Simulation summary

According to SCAN+rVV10, orthorhombic GaNaSeTe (I2₁2₁2₁, No. 24) (remark: doubtful: it includes the strain energy of another functional's geometry) has an E_f of -0.8 eV per atom.
At the DFT-r2SCAN level, AgYS2 (I41/amd) (remark: without LO-TO splitting) shows an ω_max(Γ) of 295 cm^-1.
According to DFT-PBEsol, MoVCu2Ge4 (P4mm) has a calculated density of 8.379 g cm⁻³, a ⟨d_NN⟩ of 2.520 Å, a unit-cell parameter a of 3.591 Å, a unit cell dimension c of 8.674 Å and an average distance from the Mo site to its 12 nearest neighbors of 2.793 Å.
According to DFT-r2SCAN, cubic AlMgRhTi (F-43m, No. 216) has an electron effective mass of 1.38 m_e.
At the DFT (LDA) level, Heusler Co₂MnSb (external pressure of 3 GPa) shows a cell volume per atom of 12 Å³/atom.
According to DFT-HSE06, tetragonal ordered Ge₀.₆₂₅Si₀.₃₇₅ (P-4m2, No. 115) has a computed energy gap of 0.9 eV.
According to PBEsol+SOC, hexagonal Ca₂CuP₂Pd (P-6m2, No. 187) has a DOS within ~0.2 eV of E_F of 0.236 states/eV per atom.
According to DFT-PBEsol, monoclinic ordered Mg₀.₂₅Cd₀.₅Zn₀.₂₅S (Pm, No. 6) has a transverse wave speed c_T in a polycrystalline solid of 2.237 km/s and an elastic Debye temperature θ_D of 264.8 K.
According to DFT-HSE06, orthorhombic H₂MoSr₂ (Fmmm, No. 69) has a net magnetization of 0.9 μ_B/atom.
According to WC, Be3ZnS2Se2 (R3m) (-1.5% biaxial strain in the (0001) plane) has a computed direct gap E_g,dir of 2.448 eV.
According to vdW-DF, tetragonal ordered Sn₀.₂₅Ge₀.₇₅S₂ (P-4, No. 81) has a computed direct gap E_g,dir of 2.361 eV.
According to DFT-PBEsol, trigonal GeHf₂N₄ (P-3m1, No. 164) has a lowest zone-centre optic mode frequency (negative when imaginary) of 73.05 cm^-1.
At the DFT-PBEsol level, monoclinic K₂SSbScTe₃ (Pm, No. 6) (remark: without LO-TO splitting) shows an ω_max(Γ) of 242 cm^-1.
According to DFT-PBEsol, tetragonal AgInLa₆Zn₄ (I4/mmm, No. 139) has a cell volume per atom of 26 Å³/atom.
According to HSE06+D3, HP1-S₂Si (P2₁/c, No. 14) (external pressure of 2 GPa) has a unit-cell parameter a of 6.042 Å, a lattice constant b of 7.610 Å, a unit cell dimension c of 5.772 Å, a calculated density of 2.384 g cm⁻³, a ⟨d_NN⟩ of 2.115 Å and a shortest Si–neighbor distance in the first coordination shell of 2.113 Å. Experimentally, S2Si (Ibam) at ambient pressure has a density of 2020 kg/m³, or 2.02 g/cm³ (298 K).
At the BLYP level, triclinic Br₃CdCl₃RbSb (P1, No. 1) shows a cell volume per atom of 40 Å³/atom.
At the HLE16 level, orthorhombic F₂HNa₃ (Immm, No. 71) (uniaxial strain ∥ [001]: +1.6%, transverse dimensions constant) shows a computed energy gap of 6.3 eV.
At the PET-MAD-S 1.6 (machine-learned potential) level, HgGa4P4Te (R3m) shows a cell volume per atom of 23 Å³/atom.
At the DFT-PBEsol level, orthorhombic ordered AgGe₀.₅Si₀.₅Se₂ (Fmm2, No. 42) shows a hole conductivity effective mass (directional harmonic mean) of 0.527 m_e, an arithmetic mean of the Voigt and Reuss shear moduli of 13.87 GPa, a Young's modulus E in the Hill approximation of 37.88 GPa, a Voigt-Reuss-Hill Poisson ratio ν_VRH of 0.365 and a polycrystalline longitudinal elastic wave velocity v_l of 3.461 km/s.
According to DFT-PBEsol, tetragonal Al₂BGaN₄ (I-42m, No. 121) ((001) plane strained biaxially by -1%) has a computed energy gap of 3.0 eV.
At the DFT-r2SCAN level, cubic AuHf₆Sn (Pm-3, No. 200) shows a cell volume per atom of 21 Å³/atom.
According to DD-RSH-CAM, tetragonal InPS₄ (I-4, No. 82) has a computed direct gap E_g,dir of 4.153 eV. When it is measured, the band gap is 3.44 eV.
At the DFT-PBEsol level, tetragonal As₄BeHgSn₂ (I-4, No. 82) shows a cell volume per atom of 25 Å³/atom.
At the vdW-DF2 level, orthorhombic BHf₂Ni₂Rh₃Ti (Amm2, No. 38) shows a cell volume per atom of 15 Å³/atom.
According to PET-OMat-S (machine-learned potential), AlNi4Sb (F-43m) has an E_f of -0.1 eV per atom.
According to HISS, rhombohedral Cu₂MgSr (R-3m, No. 166) has a DOS within ~0.2 eV of E_F of 0.401 states/eV per atom and an average electron speed at the Fermi level of 8.430 10⁵ m/s.
According to DFT-r2SCAN, cubic AlPd₂Sn₃ (Pn-3m, No. 224) (remark: doubtful) has a DOS within ~0.4 eV of E_F of 0.365 states/eV per atom and an alloy formation enthalpy from the Fm-3m parent compounds PdAl₂ and PdSn₂ of 30.12 meV per atom.
At the DFT-PBEsol level, Lu4SnC2Bi (P-6m2) (on the lattice of Lu4SnC2Sb) shows a lowest zone-centre optic mode frequency (negative when imaginary) of 40.57 cm^-1.
At the DFT-PBEsol level, Hf4AsN2S (P-6m2) (on the lattice of Hf4AuN2S) shows a phonon-limited in-plane resistivity ρ_ab at 300 K of 33.15 micro-ohm cm, a c-axis electron-phonon resistivity at 300 K of 38.64 micro-ohm cm, a λ_ep of 0.604 and an electronic mean free path at T = 300 K of 4.708 nm.
At the GW (G0W0@HSE06) level, monoclinic CdCu₂SSeSiTe₂ (Cm, No. 8) shows a computed energy gap of 1.3 eV.
At the DFT-r2SCAN level, rhombohedral CoGe₂PtSi₂ (R-3m, No. 166) (lattice fixed to that of CoNiGe₂Si₂) shows a ρ_0 × λ (∥ c) of 21.31 10⁻¹⁶ Ω m².
At the HLE17 level, cubic Ba₂O₆PdTi (Fm-3m, No. 225) shows a computed direct gap E_g,dir of 0.601 eV.